Computed values

| Formula | Symmetry | System | Method | Result | observed |
|---|---|---|---|---|---|
| tetragonal NbSnZr | I4/mmm | - | r2SCAN | density 7.89 g/cm³; energy above competing phases -10 meV/atom; cohesive energy 5.59 eV/atom; states at Fermi level 0.50 per eV per atom | - |
| rhombohedral Al3Pd4Si | R3 | - | r2SCAN | density 7.81 g/cm³; energy above competing phases 3 meV/atom; cohesive energy 4.80 eV/atom; states at Fermi level 0.20 per eV per atom | - |
| rhombohedral Cs4Se9Sn3Sr | R3 | - | r2SCAN+rVV10 | formation energy -1.2 eV per atom | - |
| InTa7O19 | P-6c2 | - | HSE06 | theoretical band gap 3.6 eV | - |
| Mg8Cd15GeS24 | P1 | (10-1) surface | r2SCAN | surface energy 0.4 J/m² | - |
| tetragonal HoSbZr | I4/mmm | - | r2SCAN+rVV10 | formation energy -0.9 eV per atom | - |
| cubic Al5O12Yb3 | Ia-3d | - | r2SCAN | volume 11 Å³ per atom | volume = 10.61 Å³/atom (293 K, diffraction) |
| cubic AuBiCa | F-43m | - | r2SCAN | density 8.99 g/cm³; cohesive energy 3.41 eV/atom; states at Fermi level 0.094 per eV per atom | - |
| tetragonal CuMn3Ni12 | P4/mmm | - | r2SCAN | largest atomic moment 3.53 μB; magnetisation 1.23 T; size of the spin polarisation at Fermi level 60 %; lead of parallel spins over the best other order 7 meV per magnetic atom | - |
| Zr5C3Sb2 | R-3m | - | r2SCAN | net magnetic moment 0.0 μB per atom | - |
| tetragonal Ba6HORb2Sb5 | I4/mcm | (001) face | r2SCAN | ionization potential 2.0 eV | - |
| alpha-BaCu2Se2 | - | (201) face | r2SCAN | surface energy 0.5 J/m² | - |